How well do first-principles methods describe C12H24AgI3S6 (C2/m)?

Volume
- calculated, r²SCAN+rVV10: 12.04 Å³/atom
- lab: 12.63 Å³/atom (290 K, diffraction)